{"formula": "VPtNi", "sg": "Imm2", "case": "Li substituting for Ni, 20% Li", "xc": "DFT-PBE", "density of electronic states g(E) within roughly 0.4 eV on either side of the Fermi level [states/eV per atom]": 0.821}
{"formula": "GaSe", "case": "2D sheet", "xc": "revPBE", "ionization potential (IP) [eV]": 5.67}
{"formula": "ZnSiO3", "sg": "C2/m", "case": "neutral interstitial O (O_i), 30-atom supercell", "xc": "PBE0", "theoretical HOMO-LUMO gap [eV]": 2.922, "total magnetization of the cell [μ_B]": 2, "largest on-site spin moment [μ_B]": 1.278}
{"formula": "GaInO3", "sg": "R-3", "xc": "DFT (r2SCAN)", "remark": "doubtful: it includes the strain energy of another functional's geometry", "enthalpy of formation [eV/atom]": -1.95}
{"formula": "Cd2Be2Se3Te", "sg": "Pmm2", "xc": "DFT-PBE", "CBM effective mass [mₑ]": 0.13}
{"formula": "Li7TaO6", "sg": "R3", "xc": "HSE06@PBE", "theoretical largest energy gap near the Fermi level [eV]": 6.383, "theoretical HOMO-LUMO gap [eV]": 6.383}
{"formula": "Ba2ZnMoO6", "sg": "Fm-3m", "case": "(110) surface, 11.6 Å film", "xc": "PBEsol0", "ionization potential (IP) [eV]": 6.83}
{"formula": "In3Ga2As3Sb2", "sg": "Cm", "case": "neutral In-on-Sb antisite (next to 4 In), 30-atom cell, from the pure elements", "xc": "r²SCAN+D4", "remark": "doubtful: it includes the strain energy of another functional's geometry", "formation energy [eV]": 1.21}
{"formula": "zinc-blende GaP", "xc": "DFT (LDA)", "mean atomic volume [Å^3/atom]": 19.7, "expt.": "volume = 20.24 Å³/atom (diffraction)"}
{"formula": "rock-salt MgO", "xc": "DFT-PBE", "theoretical largest energy gap near the Fermi level [eV]": 5.126, "theoretical HOMO-LUMO gap [eV]": 5.126, "expt.": "band gap = 7.8 eV"}
{"formula": "t-Te(0001)", "case": "21.8-Å-thick slab", "xc": "DFT-PBE", "mean distance to the closest neighbouring atom [Å]": 2.844, "extent of the slab's atomic coordinates along the surface normal [Å]": 18.93, "closest atom–atom distance [Å]": 2.749}
{"formula": "β-HgS(110)", "sg": "F-43m", "case": "16.6-Å-thick slab", "xc": "DFT-PBEsol", "surface energy γ [J m⁻²]": 0.25}
{"formula": "1T-SnSe2", "sg": "P-3m1", "case": "sheet, 4 layers", "xc": "DFT (LDA)", "EA [eV]": 5.53, "expt.": "SnSe2 (P-3m1): electron affinity = 5.18 eV (n-type)"}
{"formula": "YLaSi(100)", "sg": "I4/mmm", "case": "6.7-Å-thick slab", "xc": "DFT-PBEsol", "mean distance to the closest neighbouring atom [Å]": 3.003, "extent of the slab's atomic coordinates along the surface normal [Å]": 5.371, "closest atom–atom distance [Å]": 2.852}
{"formula": "Ta2Te", "sg": "P4/nmm", "xc": "DFT (r2SCAN)", "density of electronic states g(E) within roughly 0.2 eV on either side of the Fermi level [states/eV per atom]": 0.646}
{"formula": "SnSi3Ge4", "sg": "P3m1", "case": "neutral Si vacancy (VSi) (site 1 of 3), 32-atom supercell", "xc": "DFT-PBEsol", "avg. 1NN radial relaxation around the defect (+ outward, − inward) [Å]": -0.143, "largest displacement of a host atom [Å]": 0.549}
{"formula": "wurtzite MgTe(10-10)", "case": "16.0-Å-thick slab", "xc": "DFT-PBEsol", "theoretical Eg^dir [eV]": 2.268, "expt.": "bulk MgTe (β, wurtzite, P63mc): band gap = 3.49 eV (direct)"}
{"formula": "MgCdTe2", "sg": "P3m1", "case": "(11-20) surface, 4.6 Å film", "xc": "DFT-PBEsol", "surface energy γ [J m⁻²]": 0.27}
{"formula": "ZnHg2Te3(010)", "sg": "Imm2", "case": "13.3-Å-thick slab", "xc": "DFT (r2SCAN)", "EA [eV]": 4.25}
{"formula": "GaSb", "case": "slab model of the (10-10) surface, ~8 Å thick, outermost Sb replaced by P", "xc": "DFT-PBEsol", "ionization potential (IP) [eV]": 5.33}
{"formula": "In2SeS", "sg": "P-3m1", "case": "2D sheet, 3-layer slab", "xc": "DFT (LDA)", "remark": "doubtful", "EA [eV]": 4.86}
{"formula": "tohdite (HAl5O8)", "case": "Sn incorporated on the Al sublattice (SnAl) (site 2 of 3), 1-in-10 replacement", "xc": "DFT (r2SCAN)", "remark": "doubtful", "largest on-site spin moment [μ_B]": 0.143}
{"formula": "Al4Te2SeS", "sg": "P3m1", "case": "Ge incorporated on the Al sublattice (GeAl) (site 2 of 4), 1-in-16 replacement", "xc": "DFT-PBEsol", "remark": "doubtful", "total magnetization of the cell [μ_B]": 0.306, "largest on-site spin moment [μ_B]": 0.031}
{"formula": "CsKTeCl6", "sg": "F-43m", "case": "neutral Cs vacancy, 36-atom cell", "xc": "DFT (LDA)", "remark": "doubtful", "total magnetization of the cell [μ_B]": 0.976}
{"formula": "alpha-quartz SiO2", "sg": "P3121", "xc": "DFT-PBE", "mean atomic volume [Å^3/atom]": 13.4, "expt.": "volume = 12.56 Å³/atom (diffraction)"}
{"formula": "IrSn4", "sg": "Ccce", "case": "(001) surface, 12.6 Å film", "xc": "DFT-PBEsol", "mean distance to the closest neighbouring atom [Å]": 2.668, "extent of the slab's atomic coordinates along the surface normal [Å]": 11.48, "closest atom–atom distance [Å]": 2.577}
{"formula": "Y3AlO6", "sg": "Cmc21", "xc": "DFT-PBE", "remark": "doubtful: it includes the strain energy of another functional's geometry", "enthalpy of formation [eV/atom]": -3.44}
{"formula": "Ge3Sn2SiN8", "sg": "Pm", "xc": "DFT-PBEsol", "mass per unit volume [g/cc]": 5.290, "mean distance to the closest neighbouring atom [Å]": 1.836, "unit cell dimension a [Å]": 8.175, "unit-cell parameter b [Å]": 3.156, "c lattice constant [Å]": 8.254, "angle between the a and c axes of the conventional cell [degrees]": 118.6}
{"formula": "Zn4CoO5", "sg": "Immm", "xc": "DFT-PBE", "magnetic moment [μB per atom]": 0.30}
{"formula": "GeHfSiN4", "sg": "P21/m", "xc": "DFT-PBE", "remark": "doubtful: it includes the strain energy of another functional's geometry", "ΔE_mix vs. P21/m GeSi2N4 and P21/m GeHf2N4 [meV per atom]": 55.53}
{"formula": "HfTiGe2Si2", "sg": "F222", "case": "(110) surface, 4.4 Å film", "xc": "DFT-PBE", "density of electronic states g(E) within roughly 0.2 eV on either side of the Fermi level [states/eV per atom]": 0.581}
{"formula": "Mo4S4SeTe3", "sg": "P3m1", "xc": "DFT (LDA)", "remark": "doubtful: it includes the strain energy of another functional's geometry", "enthalpy of formation [eV/atom]": -0.64}